According to DFT-PBEsol, Ga2SeS [Pmn21] has an atomic volume of 21 A^3/atom.

According to WC, rhombohedral PbSnSSe [R3m, no. 160] has an atomic volume of 27 A^3/atom.

According to DFT (LDA), tetragonal BaCuTeF [P4/nmm, no. 129] has an atomic volume of 21 A^3/atom.

According to PBE+D3(BJ), beta-BiI [C2/m] has an atomic volume of 39 A^3/atom. Experimentally, it has a volume of 39.78 Å³/atom (diffraction).

According to DFT-PBE, orthorhombic Al2NP [Pmc2_1, no. 26] has an atomic volume of 15 A^3/atom.

According to MACE-MPA-0 (machine-learned potential), Cd3Se2S [Cmc21] has an atomic volume of 29 A^3/atom.

At the DFT (r2SCAN) level, tetragonal PtCuS2 [P4/mmm, no. 123] shows an atomic volume of 15 A^3/atom.

At the DFT-PBEsol level, rhombohedral Rh2O3 [R-3c, no. 167] shows an atomic volume of 11 A^3/atom.